Computed values

| compound | space group | case | functional | remark | result | experimental value |
|---|---|---|---|---|---|---|
| TlBiTe2 | R-3m, no. 166 | - | HSE06 | - | volume 35 Å³/atom | - |
| Ca2Ta2O7 | C2 | - | r2SCAN | - | volume 13 Å³/atom | Ca2Ta2O7 (Fd-3m): volume 12.67 Å³/atom (diffraction) |
| BaZnF4 | Cmc21 | - | r2SCAN+rVV10 | - | volume 14 Å³/atom | volume 14.79 Å³/atom (10 K, diffraction) |
| orthorhombic CrB | - | - | r2SCAN+D3 | - | volume 8 Å³/atom | volume 8.50 Å³/atom (diffraction) |
| Cs2CuNbSe4 | Fddd | - | SCAN | - | lattice constant a 5.761 Å; lattice constant b 14.706 Å; lattice constant c 25.681 Å | a = 5.804, b = 14.486, c = 25.418 Å (293 K, X-ray diffraction, on the paper's own axes) |
| CeTe3 | Cmcm | - | PBEsol | in its own antiferromagnetic order | net moment 0.0 μB/atom | - |
| CdCl2-type NiCl2 | - | - | PBEsol | - | electronic permittivity 5.19 | - |
| CaAl2Si2O7(OH)2·H2O | Cmcm, no. 63 | - | LDA | - | theoretical band gap 5.4 eV | - |
| Sc3CrO6 | R-3 | - | r2SCAN+U | - | net moment 0.3 μB/atom | - |
| chalcopyrite CuGaTe2 | I-42d, no. 122 | - | r2SCAN, corrected for spin-orbit coupling | - | theoretical least direct gap 0.55 eV | band gap 1.2 eV (chalcopyrite, 300 K) |
| scheelite-type SrMoO4 | I41/a | - | revPBE | without LO-TO splitting | top optical phonon 864 cm-1 | highest zone-centre phonon 886 cm⁻¹ (powder, FT-Raman) |
| TiRh | P4/mmm | - | BEEF-vdW | - | longitudinal speed of sound 5.46 km/s; transverse speed of sound 2.39 km/s; Debye temperature 325 K | TiRh (phase not stated): Debye temperature 383 K (calorimetric) |
| PrLuSe3 | Cmcm, no. 63 | - | PBE0 | - | volume 26 Å³/atom | volume 25.67 Å³/atom (193 K, diffraction) |
| pyrophanite (MnTiO3) | R-3 | - | B3LYP | without LO-TO splitting | top optical phonon 684 cm-1 | highest zone-centre phonon 684 cm⁻¹ (ilmenite, ceramic, 300 K, Raman spectroscopy) |
| Cs3Bi2I6Cl3 | P-3m1, no. 164 | - | revPBE | it relaxed far from the starting structure | energy of formation -1.1 eV/atom | - |
| FeOCl | Pmmn | - | r2SCAN0 | - | volume 17 Å³/atom | volume 16.47 Å³/atom (diffraction) |
| cubic Mg2Si | - | - | HSE06 | - | lattice constant a 6.338 Å | a = 6.39 Å (β, cubic, precipitate phase in Al-Mg-Si alloys) |
| SbSeI | Pnma, no. 62 | - | LDA | - | lattice constant a 8.481 Å; lattice constant b 4.065 Å; lattice constant c 10.247 Å | a = 8.698, b = 4.127, c = 10.412 Å (structure determination, on the paper's own axes) |
| rock-salt RbF | Fm-3m, no. 225 | - | vdW-DF3-opt2 | without LO-TO splitting | top optical phonon 162 cm-1 | highest zone-centre phonon 156 cm⁻¹ (far-infrared reflection) |
| monoclinic NiP2 | - | - | PBE | - | energy of formation -0.4 eV/atom | formation enthalpy -129 kJ/mol (powder, thermochemical tables) |
| MnSiO3 | P21/c, no. 14 | - | BLYP | - | bulk modulus 116 GPa | bulk modulus 102 GPa (clinopyroxene P21/c) |
| BaLa2In2Se7 | Pbam, no. 55 | - | vdW-DF3-opt2 | - | energy of formation -1.5 eV/atom | - |
| AlN | F-43m | - | HSE06 | - | theoretical band gap 4.5 eV | band gap 5.4 eV (zincblende, 0 K) |
| Ba2In2Se5 | Pbca, no. 61 | at the r2SCAN+rVV10 geometry | HSE06 | - | theoretical band gap 2.4 eV | - |